Formula; Space group; Case; experiment; Functional; Remark; V/N [A^3/atom]
AlSc₂InO₅; P3m1, No. 156; -; -; r²SCAN+rVV10; -; 13.0
PbZrO3; R-3c; -; PbZrO3 (Pbam): volume 14.27 Å³/atom (100 K, diffraction); HSE; -; 14.1
ordered Ti₀.₅Zr₀.₅O₂; C2/m, No. 12; -3% axial strain in the [001] direction; -; GGA-PBEsol; -; 13.1
Ag; Fm-3m; +0.75% biaxial strain in the (111) plane; unstrained Ag (Fm-3m): volume 17.05 Å³/atom (293 K, diffraction); GGA-PBEsol; doubtful: the k-mesh, or the interpolation on it, may be too coarse; 16.8
Cd3SbBr3; Pm-3m; -3.6% biaxial strain in the (111) plane; -; N12; -; 27.3
RhIr₃La₂Ge₄; P4̄m2, No. 115; at 20 GPa; -; r²SCAN+rVV10; -; 16.9
SnAl₂MgO₆; P3̄m1, No. 164; at 1.5 GPa; -; HSE06+D3; -; 10.9
CrMnCa₂F₁₀; P1̄, No. 2; at 6 GPa; -; GGA-PBEsol; -; 12.1
Bi₄Pt₃La₃; I4̄3d, No. 220; -; -; PET-OMAD-S (machine-learned potential); -; 25.8
La2HfRh4Ge3; P-4m2; -2% biaxial strain in the (100) plane; -; r²SCAN; -; 18.9
ordered GaP₀.₂As₀.₄Sb₀.₄; I4̄m2, No. 119; -; -; PET-OMAD-S+D3(BJ) (machine-learned potential); -; 23.5
Hg7S2Te5; R3m; at 1 GPa; -; BEEF-vdW; -; 34.2